Calculated properties

Q: What does HSE06 give for Ga6AlInAs7Sb in Cm (-1.5% uniaxial strain along [001], other dimensions held)?
A: The calculated Eg (direct) is 1.172 eV.

Task: estimate the BLYP result for Pb2Te3 in C2/c.
Answer: calculated Eg (direct) 0.574 eV

In the lab, Sr3V2O8 (R-3m) shows a band gap of 3.45 eV (powder, 295 K, UV-visible diffuse reflectance).
Q: What does PBEsol give for monoclinic Sr₃V₂O₈ in C2?
A: The calculated Eg (direct) is 3.775 eV.

Q: What does r²SCAN give for orthorhombic HgZn₄S₃Se₂ in Imm2?
A: The calculated Eg (direct) is 1.300 eV.

Task: estimate the PBEsol+D3(BJ) result for trigonal Cd₅ZnS₃Se₃ in P3m1.
Answer: calculated Eg (direct) 0.568 eV

Task: estimate the HSE06+D3(BJ) result for monoclinic C₁₆H₆S₆ in C2/c (at 1 GPa).
Answer: calculated Eg (direct) 2.333 eV and hole conductivity effective mass (directional harmonic mean) 1.105 m_e

Q: What does GLLB-SC give for orthorhombic Cu₃AgTiTe₄ in I222 (-1.6% biaxial strain in the (001) plane)?
A: The calculated Eg (direct) is 1.646 eV.

Q: What does evGW@r²SCAN give for Sc2Si4O11 in P-1 (+1.6% uniaxial strain along [100])?
A: The calculated Eg (direct) is 8.283 eV.